GdRu2Si (Cmcm), (150) surface; r²SCAN; work function 4.05 eV
Cs3NaCu2Te2S (Cmcm), (130) surface; r²SCAN; surface energy per unit area 0.16 J m-2
In4Sb3Te (P3m1); r2SCAN+rVV10; magnetization M 0.00 μ_B/atom
Mg₅Zn₅Te₆Se₄ (P4̄m2); HSE06; calculated smallest direct band-gap energy E_g,dir 2.18 eV; calculated E_g (with SOC) 1.87 eV; D_calc 4.48 g/cm^3; energy above the convex hull of competing phases 10 meV per atom
Rb6Cu3MnTa2Se4S8 (Fddd), temperature: 300; Boltzmann equation in PET-OMat, on a structure that the potential relaxed and DFT didn't (remark: without scattering by spins); directionally averaged lattice contribution to the thermal conductivity at 300 K (MLFF + BTE) 0.35 W/(m·K); lattice contribution to the thermal conductivity at 300 K, maximum over all directions (Boltzmann transport, machine-learnt potential) 0.57 W/(m·K); smallest eigenvalue of κ_lat (ML potential, phonon BTE, T = 300 K) 0.22 W/(m·K); lattice thermal conductivity anisotropy ratio κ_max/κ_min at 300 K (BTE, machine-learned potential) 2.55; κ_L,avg (300 K, isotopically pure, BTE, MLIP) 0.35 W/(m·K); κ_L along a at 300 K (MLIP, BTE) 0.57 W/(m·K)
lithium metagallate (I4̄2d); r²SCAN; α_V/3 at 300 K (r2SCAN, full QHA) 9.4 ppm/K; absolute ratio of negative- to positive-Grüneisen mode contributions to thermal expansion at 300 K, calculated with r²SCAN 5 % [experiment: LiGaO2 (Pna21): linear thermal expansion coefficient = 13.6 10⁻⁶/K (along c, 293 to 1423 K, high-temperature X-ray powder diffraction)]
Mg5Ta4O15 (P3); DD-RSH-CAM with spin-orbit coupling; calculated E_g^dir − E_g (DD-RSH-CAM) 0.07 eV
TlDy₄In₃Se₈ (P6̄m2); r2SCAN+rVV10; bulk modulus B 44 GPa
Ti₂CuAu₃In₂ (P4̄m2); HSE06; D_calc 11.55 g/cm^3; energy above the convex hull of competing phases 43 meV per atom
CoNbO₄ (I4₁md); r²SCAN; D_calc 5.85 g/cm^3; energy above the convex hull of competing phases 68 meV per atom; cohesion energy 5.92 eV atom⁻¹
Y₃Si₂ (R3̄); r²SCAN; formation energy from the elements -0.75 eV atom⁻¹
Lu₃CuGeS₇ (P6₃); HSE06; calculated VBM–CBM gap 2.64 eV
Sr₄As₂S (I4̄2d); r²SCAN; formation energy from the elements -1.66 eV atom⁻¹
Nb2B3Sb (Cmmm); r²SCAN; volume per atom 14.1 Å3/atom
Ac₂CoHfO₆ (P2₁/c); r2SCAN+U; maximum local magnetic moment 2.63 μB; μ_0M 0.00 T; energy gain of the FM state over the most stable alternative spin configuration -3 meV per magnetic atom
Cu₂SiTe₃ (Cc); r²SCAN; G-modulus 29 GPa; elastic modulus 74 GPa